{"compound": "AuInTe2", "space_group": "I-42m", "system": "(001) surface, 6.9 Å film", "method": "MACE-MPA-0+D3(BJ) (machine-learned potential)", "surface formation energy [J/m^2]": 0.3}
{"compound": "CoO7P2", "space_group": "#5", "system": "Cl dopant on an O site (site 1 of 4), 1 in 21", "method": "LDA+U", "calculated largest gap near E_F [eV]": 0.711, "calculated HOMO-LUMO energy gap ΔE_HL [eV]": 0.000}
{"compound": "PtScSn", "system": "slab cut parallel to the (110) plane, about 9 Å thick, with Pd for the outermost Pt", "method": "DFT (PBEsol)", "work function Φ [eV]": 3.9}
{"compound": "Cu5Mg(110) surface", "space_group": "#12", "system": "10.0 Å film", "method": "HSE06 hybrid DFT", "remark": "doubtful: it includes the strain energy of another functional's geometry", "surface formation energy [J/m^2]": 1.4}
{"compound": "galaxite (manganese aluminate)", "method": "r2SCAN meta-GGA", "remark": "not the ground state; doubtful: two programs disagree under PBEsol", "single-crystal elastic constant C12 [GPa]": 167.0, "ν (Hill average)": 0.317, "polycrystalline longitudinal sound velocity [km s⁻¹]": 8.699, "experiment": "C12 = 164.8 GPa (single crystal, Brillouin scattering)"}
{"compound": "AgGe3Rh2Sc3", "space_group": "#38", "method": "TM", "average DOS within approximately ±0.4 eV of the Fermi level [states/eV per atom]": 0.525}
{"compound": "AsBiSr3", "space_group": "#59", "method": "WC", "harmonic average of the effective mass of holes over crystal directions [m_e]": 0.804}
{"compound": "Ti2NbPd9", "space_group": "P4/mmm", "system": "neutral Nb vacancy, 48-atom cell", "method": "r2SCAN meta-GGA", "average outward relaxation of the first-neighbor shell around the defect [Å]": 0.009, "largest host-atom relaxation distance [Å]": 0.115}
{"compound": "La2NiAu2", "space_group": "C2/m", "system": "(010) surface, 8.0 Å film", "method": "HSE06 hybrid DFT", "remark": "doubtful: it includes the strain energy of another functional's geometry", "surface formation energy [J/m^2]": 1.0}
{"compound": "HfO8SiTi2", "space_group": "#3", "system": "neutral Ti vacancy (site 2 of 2), 24-atom cell, from the pure elements", "method": "HSE06 hybrid DFT", "remark": "doubtful: it includes the strain energy of another functional's geometry", "defect formation enthalpy ΔH_f [eV]": 15.9}
{"compound": "La3CuO6", "space_group": "P2/m", "system": "(110) surface, 6.3 Å film", "method": "DFT-LDA", "E_vac − E_VBM [eV]": 5.4}
{"compound": "Br6NaRb2Rh(10-10) surface", "space_group": "#164", "system": "12.7 Å film", "method": "HSE12s", "CBM depth below vacuum [eV]": 3.2}
{"compound": "Co3Pt2Al", "space_group": "P4/mmm", "method": "MACE-MPA-0 (machine-learned potential)", "volume [Å3/atom]": 13}
{"compound": "AgCuSn(110) surface", "space_group": "#216", "system": "6.4 Å film", "method": "HSE06 hybrid DFT", "remark": "doubtful: it includes the strain energy of another functional's geometry", "surface formation energy [J/m^2]": 0.8}
{"compound": "Al4MgO8Zn", "space_group": "#160", "system": "neutral Zn vacancy, 56-atom cell", "method": "r2SCAN meta-GGA", "calculated largest gap near E_F [eV]": 4.228, "calculated HOMO-LUMO energy gap ΔE_HL [eV]": 0.000}
{"compound": "GaNi2Y", "space_group": "#194", "method": "r2SCAN meta-GGA", "volume [Å3/atom]": 16}